According to DFT-r2SCAN, CuSbF2Cl2 (Pmn21, orthorhombic) (remark: doubtful: it includes the strain energy of another functional's geometry) has an energy of formation of -1.35 eV per atom.

According to LDA (VWN), Sc6HgAlC2 (P4/mmm, tetragonal) (-2.25% (001) biaxial strain) has a density of states within about 0.2 eV of the Fermi level of 0.669 states/eV per atom.

At the DFT-PBEsol level, SnTeO4 (Cmmm) (remark: without LO-TO splitting) shows a top optical phonon of 651 cm⁻¹.

According to PBE+D3, Li2Mg2CO (R3m, rhombohedral) (remark: doubtful: it includes the strain energy of another functional's geometry) has an energy of formation of -0.72 eV per atom.

According to GFN1-xTB (tight binding), Ir11Ni (P-6m2, hexagonal) (at 6 GPa) has a lowest optical phonon at the zone centre (negative if imaginary) of 11.12 cm⁻¹.

According to DFT-PBE, TlCoSb (Pna21, orthorhombic) has a net moment of 0.00 μB per atom.

At the revPBE level, CaF2 (Fm-3m, cubic) (under +2.25% shear between [001] and [110]) shows a theoretical smallest direct gap of 7.419 eV. In the lab, unstrained CaF2 (Fm-3m) shows a smallest direct gap of 12.1 eV (far-UV reflectance).

At the DFT-r2SCAN level, a sheet of Bi2SeTe2 shows an ionization potential of 5.71 eV.

At the DFT (LDA) level, Mo2SSe2Te (P3m1, trigonal) (+1.5% (0001) biaxial strain) shows a theoretical smallest direct gap of 1.276 eV.

According to PET-MAD-S 1.6+D3(BJ) (machine-learned potential), Hg6SeSTe4 (C222) has a volume of 32.3 Å³ per atom.

According to CHGNet 0.3.0 (machine-learned potential), MnCoSn2O6 (R3, rhombohedral) (-3% (0001) biaxial strain) (remark: not the ground state) has an energy relative to the unstrained cell of 11.88 meV/atom and a mean in-plane stress, positive in tension of -5.319 GPa.

At the DFT-PBE level, RbBe2BO3F2 (R32) shows a volume of 13.2 Å³ per atom. In the lab, it shows a volume of 12.53 Å³/atom (293 K, diffraction).

At the EDIP (force field) level, 4H-SiC (P63mc) (+1% biaxial strain in the (11-20) plane) shows a volume of 10.5 Å³ per atom. Experimentally, unstrained SiC (R3m) has a volume of 10.33 Å³/atom (diffraction).

According to LDA (VWN), MnFe (P4/mmm) (on the lattice of MnGa) has a net moment of 2.05 μB per atom.

At the WC level, SnHgS2 (P4/mmm, tetragonal) shows a density of states within about 0.2 eV of the Fermi level of 0.238 states/eV per atom.

According to BLYP, Sn2GeSeTe2 (P-3m1) (+1.6% biaxial strain in the (0001) plane) has a mean in-plane stress, positive in tension of 1.045 GPa.